Calculated properties

| Formula | Space group | Case | Method | Remark | Top optical phonon [cm⁻¹] | observed |
|---|---|---|---|---|---|---|
| MoSi2-type Cr₂Al | - | uniaxially strained by -1% along [100] | HSE06 hybrid DFT | without LO-TO splitting | 441 | - |
| BaCdCO₃F₂ | P6₃/m, hexagonal | at the lattice parameters of BaZnCO₃F₂ | r2SCAN+D4 | without LO-TO splitting | 1501 | - |
| delafossite CuGaO₂ | R3̄m, rhombohedral | +1.6% axial strain along [0001] at fixed cross-section | r2SCAN meta-GGA | without LO-TO splitting | 696 | unstrained CuGaO2 (rhombohedral delafossite, R-3m): highest zone-centre phonon 729 cm⁻¹ (Raman spectroscopy) |
| Sc₂TiGaO | P4/mmm, tetragonal | - | SevenNet-0 (machine-learned potential) | doubtful: it relaxed to a cell whose proportions differ from the given one's by over 8%; without LO-TO splitting | 432 | - |
| CdSn₃O₄ | Pmm2, orthorhombic | at the lattice parameters of MgSn₃O₄ | r2SCAN+rVV10 | without LO-TO splitting | 525 | - |
| Sr2CdO3 | I4/mmm | - | r2SCAN meta-GGA | without LO-TO splitting | 487 | - |
| LaGe₂TaO₈ | I4̄m2, tetragonal | - | PET-OMat-S (machine-learned potential) | without LO-TO splitting | 839 | - |
| ramsdellite TiO₂ | Pnma, orthorhombic | at 20 GPa | GGA-PBEsol | without LO-TO splitting | 853 | TiO2 (rutile, P42/mnm) at ambient pressure: highest zone-centre phonon 826 cm⁻¹ (single crystal, B2g mode) |
| LaAu₂ZnGe₂ | P3̄m1, trigonal | - | SevenNet-0 (machine-learned potential) | doubtful: it relaxed to a cell whose proportions differ from the given one's by over 8%; without LO-TO splitting | 162 | - |
| Ag₂ZnPbS₄ | I4̄, tetragonal | - | PBEsol+D3(BJ) | without LO-TO splitting | 317 | - |
| AsS₂ | C2/m, monoclinic | - | HSE06+D3(BJ) | without LO-TO splitting | 509 | - |
| Ti₃Cr₂ | R3̄m, rhombohedral | - | DFT-LDA | without LO-TO splitting | 293 | - |